DFT results

HfZr3Mn8 [P3m1] by PBEsol -> density 8.990 g cm⁻³, avg. NN distance r_NN 2.550 Å, length of lattice vector a 4.852 Å, unit cell dimension c 8.079 Å, average distance from Zr to its 16 nearest neighbors 2.894 Å, average distance from Hf to its 16 nearest neighbors 2.889 Å
Y₂TaNbO₈ [P1̄] by PBE -> density 6.006 g cm⁻³, avg. NN distance r_NN 2.024 Å, length of lattice vector a 4.996 Å, b-axis lattice constant 5.823 Å, unit cell dimension c 5.887 Å, average distance from Nb to its 6 nearest neighbors 2.013 Å
SnGeTe₂ [P4/mmm] by PBEsol -> density 6.508 g cm⁻³, avg. NN distance r_NN 3.054 Å, average distance from Sn to its 6 nearest neighbors 3.054 Å, average distance from Ge to its 6 nearest neighbors 3.054 Å
Ga₄SbAs₃ [P4̄3m] by PBEsol -> density 5.382 g cm⁻³, avg. NN distance r_NN 2.489 Å, length of lattice vector a 5.779 Å, average distance from As to its 4 nearest neighbors 2.475 Å, average distance from Sb to its 4 nearest neighbors 2.586 Å
Cd₄SnSiO₈ [P2/m] by PBEsol -> density 7.251 g cm⁻³, avg. NN distance r_NN 2.038 Å, length of lattice vector a 5.533 Å, b-axis lattice constant 3.069 Å, unit cell dimension c 9.773 Å, conventional unit cell angle β 91.79 deg
Sn₂Pb₅Si [Pm] by PBE -> density 6.958 g cm⁻³, avg. NN distance r_NN 2.862 Å, length of lattice vector a 8.302 Å, b-axis lattice constant 4.759 Å, unit cell dimension c 8.362 Å, conventional unit cell angle β 109.9 deg
Na2LiN3C3O3 [Cm] by PBE -> density 1.778 g cm⁻³, avg. NN distance r_NN 1.490 Å, length of lattice vector a 6.193 Å, b-axis lattice constant 10.76 Å, unit cell dimension c 5.420 Å, conventional unit cell angle β 112.2 deg
Ba₃SrIn₄O₁₀ [P1] by PBE -> density 5.950 g cm⁻³, avg. NN distance r_NN 2.229 Å, length of lattice vector a 6.027 Å, b-axis lattice constant 6.216 Å, unit cell dimension c 9.362 Å, average distance from Ba to its 7 nearest neighbors 2.815 Å
Sr2HfZrO6 [I4/m] by PBEsol -> density 6.609 g cm⁻³, avg. NN distance r_NN 2.173 Å, average distance from Hf to its 6 nearest neighbors 2.066 Å, average distance from Zr to its 6 nearest neighbors 2.086 Å
Sn₃SiS₈ [C2] by PBE -> density 3.097 g cm⁻³, avg. NN distance r_NN 2.311 Å, length of lattice vector a 8.474 Å, b-axis lattice constant 9.494 Å, unit cell dimension c 8.541 Å, conventional unit cell angle β 90.09 deg
CdMg₂ZnO₄ [Amm2] by PBEsol -> density 4.472 g cm⁻³, avg. NN distance r_NN 1.986 Å, length of lattice vector a 3.330 Å, b-axis lattice constant 7.887 Å, unit cell dimension c 8.211 Å, average distance from Zn to its 4 nearest neighbors 2.010 Å
SnPbZrTiO₆ [R3m] by PBEsol -> density 6.990 g cm⁻³, avg. NN distance r_NN 2.034 Å, length of lattice vector a 5.696 Å, unit cell dimension c 14.23 Å, average distance from Pb to its 3 nearest neighbors 2.440 Å, average distance from Sn to its 3 nearest neighbors 2.291 Å
Si₄GeCSn₂ [Cm] by r2SCAN -> density 4.328 g cm⁻³, avg. NN distance r_NN 2.206 Å, length of lattice vector a 14.47 Å, b-axis lattice constant 3.869 Å, unit cell dimension c 6.716 Å, conventional unit cell angle β 117.5 deg
Hf2Se3S [P-3m1] by PBE+D3(BJ) -> density 7.307 g cm⁻³, avg. NN distance r_NN 2.618 Å, length of lattice vector a 7.378 Å, unit cell dimension c 6.035 Å, average distance from S to its 3 nearest neighbors 2.551 Å, average distance from Se to its 3 nearest neighbors 2.666 Å
Li₃AsO₄ [Pmn2₁] by PBE -> density 3.058 g cm⁻³, avg. NN distance r_NN 1.817 Å, length of lattice vector a 6.335 Å, b-axis lattice constant 5.446 Å, unit cell dimension c 5.029 Å, average distance from As to its 4 nearest neighbors 1.727 Å [experiment: density = 3.07 g/cm³ (orthorhombic, 288 K), a = 6.276 Å (powder X-ray diffraction, on the paper's own axes)]
TaNb₂C₃ [Immm] by PBEsol -> density 10.14 g cm⁻³, avg. NN distance r_NN 2.217 Å, length of lattice vector a 3.143 Å, b-axis lattice constant 4.448 Å, unit cell dimension c 9.433 Å, average distance from Ta to its 6 nearest neighbors 2.215 Å